Na₂AgCl₃ (Immm), +1% biaxial strain in the (001) plane; PET-OMat-S+D3(BJ) (machine-learned potential); cell volume per atom 21.6 Å³/atom
TaNi₃Al₂ (P4/mmm); PBEsol (remark: doubtful); e-ph coupling constant 0.488
Ga₂BP₃ (Cmc2₁); PBEsol+D3; cell volume per atom 16.8 Å³/atom
Zn₂AsBr (I4̄2d), on the lattice of Zn2PBr; HSE06; calculated energy band gap 2.31 eV
Hg₃Se₂Cl₂ (I2₁3); HISS+SOC; calculated minimum direct band gap 3.347 eV; vs measured: band gap = 3.2 eV (diffuse reflectance)
Lu4S4TeSe (C2/m); MACE-MPA-0+D3(BJ) (machine-learned potential); cell volume per atom 25.4 Å³/atom
CeAg₂Ga (Fm3̄m); PBEsol (remark: doubtful); DOS within ~0.2 eV of EF 1.674 states/eV per atom
rock-salt ZrN (Fm3̄m), +4.5% shear strain between [001] and [110]; optPBE-vdW; DOS within ~0.2 eV of EF 0.338 states/eV per atom; ⟨vF⟩ 9.736 10⁵ m/s; shear component of the stress tensor 4.860 GPa
Zr₄LiCu (Cmmm); PBEsol; cell volume per atom 19.1 Å³/atom
Ti₃Ru₃IrRh₂Al₃ (Imm2); PET-OMat-S (machine-learned potential); cell volume per atom 14.1 Å³/atom
K₂Mg₃PbP₄ (C222); PBEsol; Voigt–Reuss–Hill shear modulus 9.52 GPa; Young's modulus (Voigt–Reuss–Hill average) 25.28 GPa; isotropic Poisson ratio (VRH) 0.327; isotropic aggregate VP 3.448 km/s; speed of sound (shear waves, polycrystal) 1.746 km/s
SrCaYAgSe₄ (P2/m); SevenNet-l3i5 (machine-learned potential); bulk elastic modulus 51 GPa
half-Heusler ZrIrAs; HSE12s; calculated energy band gap 1.22 eV
Mn₂CoZn (P4mm); r2SCAN; cell volume per atom 13.5 Å³/atom
Ti₂Au₂C (R3̄m); PBEsol; ΔHf -0.61 eV/atom
Ga₇PAs₆ (I4̄m2); r2SCAN+SOC; cell volume per atom 22.4 Å³/atom
Sn5GeSi2C2 (Cm); PET-MAD-S 1.6 (machine-learned potential); isotropic aggregate VP 4.853 km/s; speed of sound (shear waves, polycrystal) 2.726 km/s; θD from elastic constants 320.9 K
La₂Ge₂S (R3̄m); HSE06; wavenumber of the lowest-lying optical phonon at the Brillouin zone centre (negative if imaginary) 89.20 1/cm
InSnF₅ (Immm), -1.5% biaxial strain in the (001) plane; r2SCAN; cell volume per atom 20.0 Å³/atom
BSi₂As (I4̄2d), -1.5% biaxial strain in the (001) plane; HSE06; cell volume per atom 15.8 Å³/atom
IrCuAl₃ (I4mm); PBEsol; cell volume per atom 13.9 Å³/atom
Sc₃VO₄Br₄ (Fmm2); CHGNet 0.3.0+D3(BJ) (machine-learned potential) (remark: without LO-TO splitting); highest-frequency Γ mode without LO–TO splitting 529 1/cm
Al₂PSbO₈ (Cmmm); MGGAC; mh* (harmonic average over directions) 1.480 mₑ
Mg₂InSbN₄ (Pmn2₁); PBEsol; Voigt–Reuss–Hill shear modulus 59.07 GPa; Young's modulus (Voigt–Reuss–Hill average) 153.3 GPa; isotropic Poisson ratio (VRH) 0.297; isotropic aggregate VP 6.344 km/s; speed of sound (shear waves, polycrystal) 3.408 km/s; θD from elastic constants 470.9 K